DFT results

compound; space group; case; theory; remark; result; measured
Hg3In3AsP2Se3; Cm; -; r²SCAN; -; V/N 27.9 Å³ per atom; -
CsNa2LaI6; R3; -; PBEsol; -; "C33 15.87 GPa; C44 4.17 GPa; Poisson's ratio (Voigt–Reuss–Hill average) 0.352; speed of sound (longitudinal, polycrystalline) 1.962 km/s; polycrystalline transverse sound velocity 0.938 km/s; Debye temperature derived from elastic moduli 89.11 K"; -
Pd5 Ru1; P6̄2m; +3% uniaxial strain along [11-20]; r2SCAN+rVV10; -; theoretical Eg 0.00 eV; -
Gd1 O1 Sb1 Ta1; P4/nmm; -; PBEsol+SOC; -; "density of states N(E) averaged over approximately EF ± 0.2 eV 0.536 states/eV per atom; highest spin moment of any atom 6.716 μ_B; largest single-atom μ_orb (magnitude) 0.031 μ_B"; -
ordered MgSe₀.₅S₀.₅; P4/mmm; 3 + 3 superlattice; r²SCAN; -; "mean phonon thermal conductivity κph at a temperature of 300 K 6.258 W m⁻¹ K⁻¹; κph(300 K) perpendicular to the c axis 6.976 W m⁻¹ K⁻¹; c-axis κ_lat at 300 K 4.823 W m⁻¹ K⁻¹; mean κ_lat of the monoisotopic crystal at T = 300 K 6.383 W m⁻¹ K⁻¹"; -
Ni5 V1; F4̄3m; -; r²SCAN; -; min. optical phonon freq. at Γ (imag. as negative) 55.24 cm-1; -
zinc orthosilicate phase II; -; -; r²SCAN; -; "lattice parameter along the a axis 7.012 Å; unit-cell edge length c 6.442 Å; crystallographic density Dx 4.673 g/cm3; mean nearest-neighbour (NN) spacing 1.730 Å; shortest Si nearest-neighbour distance 1.637 Å; longest Si–X distance (X = first-shell neighbor) 1.637 Å"; "a = 7.007, c = 6.464 Å (diffraction structure refinement); Zn2SiO4 (willemite, R-3): density 3.9 g/cm³"
Ag4 Au1 Cu3 Sb4; I4̄2m; -; TPSS; -; density of states N(E) averaged over approximately EF ± 0.4 eV 0.315 states/eV per atom; -
InTi2Mo; P4/mmm; -; PET-OMat-S (machine-learned potential); without LO-TO splitting; highest Γ-point phonon frequency 280 cm-1; -
Cs1 K2 Nb3 O9; P3m1; -; PBEsol; -; electron band mass 1.02 mₑ; -
Co4AlInGaGe; Pmm2; -; r2SCAN+rVV10; -; "density of states N(E) averaged over approximately EF ± 0.4 eV 0.416 states/eV per atom; spin polarization around the Fermi energy 11.79 %; highest spin moment of any atom 0.852 μ_B"; -
Al2 P4 Sn1 Zn1; I4̄2m; -; HSE06; -; min. optical phonon freq. at Γ (imag. as negative) 106.5 cm-1; -
Ga1 N2 Y1; P2/m; -; r²SCAN; -; mean distance d_avg of the 6 nearest atoms from the Y site 2.362 Å; -
S2 Sc3 Se2; C2/m; -; r²SCAN; without LO-TO splitting; highest Γ-point phonon frequency 316 cm-1; -
O6 Sn1 Te1 Zn1; P312; -; PBEsol; -; formation energy -1.30 eV/atom; -
Ag1 As1 O4 Zn1; I4̄; -; MACE-MPA-0 (machine-learned potential); -; bulk modulus B0 51 GPa; -
ordered MgTaI₀.₅Br₃.₅; Cm; on the lattice of Mg2V2IBr7; LDA; -; density of states N(E) averaged over approximately EF ± 0.4 eV 0.424 states/eV per atom; -
Mo1 S2 Se2 Sn1; Pm; -; r2SCAN+rVV10; -; density of states N(E) averaged over approximately EF ± 0.2 eV 0.292 states/eV per atom; -
ordered Sn₀.₅Si₀.₅O₂; I4̄; at 10 GPa; PBEsol; -; V/N 12.0 Å³ per atom; -
ScAlN2; Pmmn; -1.5% uniaxial strain along [100]; rSCAN; -; "total energy per atom referenced to zero strain 3.607 meV/atom; uniaxial tensile stress (negative in compression) -7.770 GPa"; -
V2MoRh; P4/mmm; -; r2SCAN+SOC; -; "density of states N(E) averaged over approximately EF ± 0.2 eV 1.105 states/eV per atom; average Fermi velocity 3.038 10⁵ m/s"; -
Cu4 Ge1 Mg2 Zr1; P4/mmm; -; r²SCAN; -; "crystallographic density Dx 6.338 g/cm3; mean nearest-neighbour (NN) spacing 2.697 Å; lattice parameter along the a axis 4.203 Å; unit-cell edge length c 6.920 Å; mean distance d_avg of the 14 nearest atoms from the Cu site 2.899 Å"; -
InGa3P3Sb; R3m; +1% biaxial strain in the (0001) plane; LDA; -; "total energy per atom referenced to zero strain 2.227 meV/atom; ⟨σ∥⟩ (tension positive) 1.521 GPa"; -
CuSnBi; F-43m; -; OFR2; -; theoretical Eg 0.00 eV; -
Ir2ZnGa; P4/mmm; -; MACE-MPA-0 (machine-learned potential); -; "C44 102.6 GPa; Poisson's ratio (Voigt–Reuss–Hill average) 0.333; speed of sound (longitudinal, polycrystalline) 4.696 km/s; polycrystalline transverse sound velocity 2.349 km/s; Debye temperature derived from elastic moduli 325.6 K"; -
Mo1 Nb2 O8; P1; +2.4% biaxial strain in the (001) plane; PBEsol; -; "total energy per atom referenced to zero strain 9.524 meV/atom; ⟨σ∥⟩ (tension positive) 4.216 GPa"; -
ordered RuNiGe₀.₅Si₀.₅; P4mm; on the lattice of Pt2Ni2GeSi; HSE06; -; "density of states N(E) averaged over approximately EF ± 0.2 eV 0.153 states/eV per atom; spin polarization around the Fermi energy -46.78 %; highest spin moment of any atom 1.344 μ_B"; -
zinc-blende AlAs; F-43m; -; PET-MAD-S 1.6 (machine-learned potential); -; "mean phonon thermal conductivity κph at a temperature of 300 K 93.73 W m⁻¹ K⁻¹; mean κ_lat of the monoisotopic crystal at T = 300 K 93.73 W m⁻¹ K⁻¹"; thermal conductivity 0.8 W/(cm K), or 80 W/(m K) (zincblende)
As1 Cd1 Ga1 Se1; R3m; -; LDA; doubtful: the gap is so narrow that the bands may be inverted; electron band mass 0.02 mₑ; -
La3AuIn2; P4/mmm; -; HSE06; without LO-TO splitting; highest Γ-point phonon frequency 113 cm-1; -
Ag2 Sc3 Zn1; P4/mmm; on the lattice of Sc3Ni2Zn; PBEsol; without LO-TO splitting; highest Γ-point phonon frequency 268 cm-1; -
As3 B4 In2 Sb3; P3m1; -; PET-OMAD-S (machine-learned potential); -; V/N 20.2 Å³ per atom; -